Calculated properties

1. Ba₂CuZnO₄ (P4/mmm, #123): vdW-DF-cx calculated bandgap energy 0.0 eV
2. Li2InGaTe4 (I-4): DD-PBE0 calculated bandgap energy 2.5 eV
3. ordered HgTe₀.₇₅Se₀.₂₅ (Pm, #6): r2SCAN+D3(BJ) calculated bandgap energy 0.5 eV
4. MgLuAu₂Zn₂ (P-3m1, #164), same cell size and shape as MgLaAu₂Zn₂: HSE06 calculated bandgap energy 0.0 eV
5. NbSn3S8 (P-3m1), at 0.5 GPa: HISS calculated bandgap energy 0.0 eV
6. YAgSSe (P2₁, #4): DD-r2SCANH calculated bandgap energy 2.2 eV
7. SrPtAs (P-6m2, #187): OFR2 calculated bandgap energy 0.0 eV [experimental value: SrPtAs (P63/mmc): band gap 0 eV (a metal, no gap)]
8. CaPbS2 (C2/m): HSE06 calculated bandgap energy 2.4 eV
9. ordered CGe₀.₄Si₀.₆ (Imm2, #44): HSE06 calculated bandgap energy 0.0 eV
10. Ba₂Mg₂P₂O (I4/mmm, #139): SCAN calculated bandgap energy 0.7 eV
11. GaAlB₂N₄ (Pm, #6): LAK calculated bandgap energy 4.8 eV
12. hexagonal CdS: B3PW91 calculated bandgap energy 2.3 eV [experimental value: band gap 2.4 eV (295 K)]
13. beta-As2Te3 (R-3m), +1.6% biaxial strain in the (0001) plane, other dimensions held: HSE06+D3(BJ) calculated bandgap energy 0.3 eV [experimental value: unstrained As2Te3 (amorphous): optical gap 0.83 eV (298 K, from (αħω)^1/2 extrapolation)]
14. BaSrBiTaO₆ (R3, #146): HSE06 calculated bandgap energy 3.7 eV
15. K2SeSO8 (P1): PBEsol calculated bandgap energy 3.5 eV
16. RuNi2Cu (P-6m2), -0.75% uniaxial strain along [1-100]: HISS calculated bandgap energy 0.0 eV